When LaMn2Ag3 (P6/mmm) is calculated with DFT (PBEsol), the energy of formation is 0.15 eV/atom.
When Al3BP4 (No. 160) (using the Al3BAs4 cell parameters) is calculated with DFT (PBEsol), the mean electron mass is 0.18 m_e.
When HfN6Nb2Zr3 (No. 156) (+1% (0001) biaxial strain) is calculated with DFT (PBEsol), the strain normal to the (0001) plane is -0.899 %.
When zinc-blende TiC (F-43m) is calculated with PET-MAD-S 1.6 (machine-learned potential), the shear modulus (Hill average) is 43.79 GPa, the Young's modulus (Hill average) is 120.5 GPa, the elastic constant C11 is 200.6 GPa, the elastic constant C12 is 141.9 GPa and the elastic constant C44 is 57.26 GPa. In experiments on TiC (Fm-3m), the Young's modulus is 450 GPa. In experiments on TiC (cubic, Fm-3m), the shear modulus is 182 GPa (polycrystal, 293 K).
When CdS2SeZn2 (No. 156) is calculated with DFT (PBE), the density is 4.618 g/cm³, the mean distance to the nearest neighbour is 2.436 Å, the lattice constant a is 4.000 Å, the lattice constant c is 20.05 Å and the mean distance from the Cd site to its 4 nearest neighbours is 2.603 Å.
We ran DFT (PBE) on ErS (No. 225) (-1.2% uniaxial deformation along [001]) (remark: not the ground state) and found that its density of states within about 0.2 eV of the Fermi level is 3.576 states/eV per atom, its mean Fermi velocity is 0.612 10⁵ m/s, its spin polarisation near the Fermi level is -94.25 %, its largest spin moment on one atom is 2.306 μB, its energy relative to the unstrained cell is 1.981 meV/atom and its uniaxial stress, positive in tension is -2.353 GPa.
We ran DFT (PBEsol) on Ge4TiV (No. 22) and found that its longest distance from V to its first shell of neighbours is 2.832 Å.
We ran PET-OMAD-S (machine-learned potential) on TiTaNbN3 (P3m1) and found that its shear modulus (Hill average) is 129.9 GPa, its Young's modulus (Hill average) is 339.0 GPa, its elastic constant C11 is 453.4 GPa, its elastic constant C12 is 154.6 GPa, its elastic constant C13 is 249.5 GPa and its elastic constant C33 is 393.3 GPa.
When HfN2V (No. 156) is calculated with DFT (PBE), the density is 10.35 g/cm³, the mean distance to the nearest neighbour is 2.155 Å, the lattice constant a is 3.126 Å, the lattice constant c is 14.64 Å and the mean distance from the V site to its 6 nearest neighbours is 2.140 Å.
We ran DFT-LDA on GaAlSb2 (R3m) (-1.5% uniaxial strain along [0001]) (remark: without LO-TO splitting) and found that its top optical phonon is 331 cm-1.
We ran MACE-MPA-0 (machine-learned potential) on Mg8S3Se2Te3 (No. 6) (remark: without LO-TO splitting) and found that its top optical phonon is 325 cm-1.
When ZnSn3O4 (P4mm) is calculated with r2SCAN meta-GGA (remark: doubtful), the mean electron mass is 1.31 m_e.
When SiC (P63/mmc) is calculated with r2SCAN meta-GGA, the density of states within about 0.2 eV of the Fermi level is 0.093 states/eV per atom.
When HfZr3O8 (Amm2) (+1% biaxial strain in the (010) plane) is calculated with rSCAN, the hole mass (harmonic mean over directions) is 1.291 m_e.
When CaMg2Bi2 (P-3m1) is calculated with r2SCAN meta-GGA, the lattice constant a is 4.747 Å, the lattice constant c is 7.707 Å, the density is 5.595 g/cm³ and the mean distance to the nearest neighbour is 2.996 Å. Measurements on it find a = 4.73, c = 7.68 Å (diffraction) and a density of 5.8 g/cm³ (Al2CaSi2 type, direct density measurement).
We ran PET-OMat-S+D3(BJ) (machine-learned potential) on orthorhombic CaCl2 (No. 58) and found that its volume is 28.0 Å³/atom. When CaCl2 (Pnnm) is measured, the volume is 28.09 Å³/atom (diffraction).